Calculated properties

crystal & symmetry & method & atomic volume [Å³ per atom] & experiment \\
\hline
AlB2-type molybdenum diboride & - & r2SCAN & 8.8 & volume 8.36 Å³/atom (diffraction) \\
HfTiV$_3$Mo$_2$ & C2/m & HSE12s & 15.5 & - \\
Cs$_5$CuBi$_2$ & R-3m & PBEsol+D3(BJ) & 40.5 & - \\
Sr$_2$Rh$_3$Sb$_4$ & Fmmm & PBEsol & 22.8 & - \\
Mg2SeTe & R-3m & HSE06 & 23.2 & - \\
aragonite calcium carbonate & - & PBEsol & 11.1 & volume 11.35 Å³/atom (diffraction) \\
K2NiF4-type potassium tetrafluorocobaltate(II) & I4/mmm & PBEsol & 15.0 & - \\
scandium orthoaluminate & P2$_1$/m & PBEsol & 11.8 & ScAlO3 (Pnma): volume 9.30 Å³/atom (diffraction) \\
rubidium triiodide & Pnma & PBEsol & 42.7 & - \\
Zr3GaN & Cmcm & PBEsol & 16.7 & - \\
Sr$_2$IrRhO$_8$ & C2 & MACE-MPA-0 (machine-learned potential) & 15.4 & - \\
BaYPd2Ga2 & P-3m1 & r2SCAN & 23.5 & - \\